AgAsSe3F6 (C2/m): theory against experiment

Volume. Calculations give 16.69 Å³/atom with r2SCAN+rVV10. In the lab it is 17.28 Å³/atom (173 K, diffraction).